Calculated properties

Ti3HfCN3 [P4mm] | r2SCAN meta-GGA | formation energy per atom -1.72 eV per atom
Al5Cu4Ru [No. 123] | SOGGA | formation energy per atom -0.32 eV per atom
WVIr2 [P4/mmm] | SCAN | formation energy per atom -0.53 eV per atom
SrCaPtAu [F-43m] | PET-MAD-S 1.6 (machine-learned potential) | formation energy per atom -0.82 eV per atom
Ir2PtCuAl2 [C2] | AM05 | formation energy per atom -0.49 eV per atom
Al2As2Ga3InP4 [No. 8] | SevenNet-l3i5+D3(BJ) (machine-learned potential) | formation energy per atom -0.39 eV per atom
CoPt5 [No. 189] | HSE06 hybrid DFT (remark: doubtful: the run may have ended in a false, metastable or unconverged electronic or spin state) | formation energy per atom -0.12 eV per atom
Cl2CsCu2I [No. 11] | DFT (PBEsol) | formation energy per atom -0.96 eV per atom
C2Nb2Ta [No. 166] | DFT-LDA (remark: doubtful: it includes the strain energy of another functional's geometry) | formation energy per atom -0.65 eV per atom
CrInLi2O4 [No. 12] | TM (remark: doubtful: it includes the strain energy of another functional's geometry) | formation energy per atom -1.95 eV per atom
strontium oxide (SrO) [No. 194] | RPA@r2SCAN | formation energy per atom -2.94 eV per atom [experimental value: SrO (Fm-3m): formation enthalpy = -592 kJ/mol (298 K, Kubaschewski thermochemical tables)]
Al4InN2Sb3 [No. 160] | DFT (PBEsol) | formation energy per atom 0.01 eV per atom
Be2HgMgTe4 [No. 111] | r2SCAN+D3(BJ) | formation energy per atom -0.46 eV per atom
AgInSnTa [No. 47] | OFR2 | formation energy per atom 0.25 eV per atom
HfO8Zr3 [No. 1] | r2SCAN meta-GGA | formation energy per atom -3.74 eV per atom
AgAu6 [No. 123] | r2SCAN meta-GGA | formation energy per atom 0.02 eV per atom
F5Se2Si [No. 12] | HSE06+D3(BJ) (remark: doubtful: it includes the strain energy of another functional's geometry) | formation energy per atom -2.23 eV per atom
LaRu [No. 194] | MS-PBEl | formation energy per atom -0.17 eV per atom
potassium hexafluorotantalate (KTaF6) [No. 225] | HSE06 hybrid DFT | formation energy per atom -3.40 eV per atom
Ba2Ca6Zn3Ag [I4mm] | MS-B86bl (remark: doubtful: it includes the strain energy of another functional's geometry) | formation energy per atom -0.12 eV per atom
GaBr2I [P63/mmc] | WC (remark: doubtful: it includes the strain energy of another functional's geometry) | formation energy per atom -0.40 eV per atom
Ag4In [No. 12] | SCAN (remark: doubtful: it includes the strain energy of another functional's geometry) | formation energy per atom -0.04 eV per atom
LaSn2Ge2 [P-3m1] | HSE06 hybrid DFT | formation energy per atom -0.28 eV per atom
ZrTaHf2 [Fm-3m] | PET-OMAD-S (machine-learned potential) | formation energy per atom 0.14 eV per atom